## Gd5Pd2Bi (space group I4/mcm)
PBE results
maximum atomic magnetic moment μ_max: 7.05 Bohr magnetons
Js: 0.40 T
unsigned degree of spin polarisation at EF: 2 %
energy gain of the FM state over the most stable alternative spin configuration: -1 meV per magnetic atom

## calcium iron oxide (CaFe3O6) (space group C2/m)
r2SCAN results
remark: the magnetic order is undecided
maximum atomic magnetic moment μ_max: 3.80 Bohr magnetons
Js: 0.37 T
energy gain of the FM state over the most stable alternative spin configuration: -56 meV per magnetic atom

## sodium iron sulfide (NaFe4S4) (space group Cmmm)
r²SCAN+rVV10 results
maximum atomic magnetic moment μ_max: 3.06 Bohr magnetons
Js: 0.00 T
energy gain of the FM state over the most stable alternative spin configuration: -148 meV per magnetic atom

## Mn-Au compound Mn2Au (space group I4/mmm)
r2SCAN results
maximum atomic magnetic moment μ_max: 3.99 Bohr magnetons
Js: 0.00 T
unsigned degree of spin polarisation at EF: 0.0 %
energy gain of the FM state over the most stable alternative spin configuration: -393.6 meV per magnetic atom
lab value: ordered moment 4 μB (for Mn, roughly, by neutron diffraction, on a powder)

## lithium silver oxide (Li10Ag2O7) (space group I-4m2)
r2SCAN results
maximum atomic magnetic moment μ_max: 0.32 Bohr magnetons
Js: 0.00 T
energy gain of the FM state over the most stable alternative spin configuration: -24 meV per magnetic atom

## lithium manganese oxide (Li10Mn2O7) (space group I-4m2)
r2SCAN results
maximum atomic magnetic moment μ_max: 3.86 Bohr magnetons
Js: 0.00 T
energy gain of the FM state over the most stable alternative spin configuration: -242 meV per magnetic atom

## copper molybdenum fluoride (CuMoF4) (space group I4_1md)
r²SCAN+U results
maximum atomic magnetic moment μ_max: 1.74 Bohr magnetons
Js: 0.00 T
energy gain of the FM state over the most stable alternative spin configuration: -7 meV per magnetic atom

## Ce-Ga compound Ce3Ga (space group Pm-3m)
PBE results
maximum atomic magnetic moment μ_max: 0.76 Bohr magnetons
Js: 0.31 T
unsigned degree of spin polarisation at EF: 36 %
energy gain of the FM state over the most stable alternative spin configuration: 11 meV per magnetic atom